Simulation summary

crystal; space group; case; method; remark; volume [Å³/atom]; experiment
B2 MnRh; -; +2.4% equibiaxial strain in (110); HSEsol; -; 14.4; unstrained MnRh (Pm-3m): volume 14.10 Å³/atom (diffraction)
Zr₆WPt; I4/mmm, #139; external pressure of 4.5 GPa; optPBE-vdW; -; 20.2; -
Sc4SnO8; C2/m; -; SevenNet-l3i5 (machine-learned potential); -; 13.2; -
Zr₃Ti₃Sn₂P; P-62m, #189; -; vdW-DF-cx; -; 18.9; -
Ba₂OsBiO₆; R-3, #148; external pressure of 6 GPa; SevenNet-l3i5+D3(BJ) (machine-learned potential); not the ground state; 14.9; -
FePtNi; I4mm, #107; -; MS1; -; 12.5; -
Sc₃Pt₂Zn; P4/mmm, #123; -; TM; -; 17.7; -
Sc₂TiSnO₇; Cm, #8; -; MACE-MPA-0 (machine-learned potential); -; 14.1; -
LaAlGa₂; P-3m1, #164; -; r2SCAN meta-GGA; -; 23.3; -
BaSrBiAsO₆; R3, #146; -; DFT-LDA; -; 13.7; -
CdHg₃ZnS₅; R3m, #160; external pressure of 1.5 GPa; r2SCAN+D3(BJ); -; 23.6; -
HgCd3Te4; Pmm2; -; PET-MAD-S 1.6 (machine-learned potential); -; 35.3; -